{"formula": "wurtzite AlAs", "sg": "P63mc", "case": "(11-20) surface, 6.0 Å film", "xc": "DFT (PBEsol)", "ionization energy [eV]": 5.5, "experimental value": "AlAs (F-43m): ionisation energy = 6 eV"}
{"formula": "Sc2AlN3", "sg": "P-3m1", "case": "(10-10) surface, 10.8 Å film", "xc": "DFT (PBEsol)", "ionization energy [eV]": 4.0}
{"formula": "InGa2AlS6", "sg": "Cm", "case": "two-dimensional (2D) nanosheet, 1-layer", "xc": "PBE+D3(BJ)", "remark": "doubtful", "ionization energy [eV]": 6.2}
{"formula": "AlSb (110)", "sg": "F-43m", "case": "17.6 Å thick", "xc": "HSE06@PBE", "ionization energy [eV]": 5.1, "experimental value": "ionisation energy = 5.22 eV ((110) face)"}
{"formula": "HAlSO", "case": "sheet", "xc": "PBE+D4", "ionization energy [eV]": 5.5}
{"formula": "wurtzite LiCl (11-20)", "case": "7.9 Å thick", "xc": "HSE06+D3(BJ)", "ionization energy [eV]": 8.6}
{"formula": "In5NAs4 (11-20)", "sg": "R3m", "case": "8.5 Å thick", "xc": "DFT (LDA)", "ionization energy [eV]": 5.2}
{"formula": "CdZnTe2 (11-20)", "sg": "R3m", "case": "4.5 Å thick", "xc": "DFT (PBE)", "ionization energy [eV]": 5.4}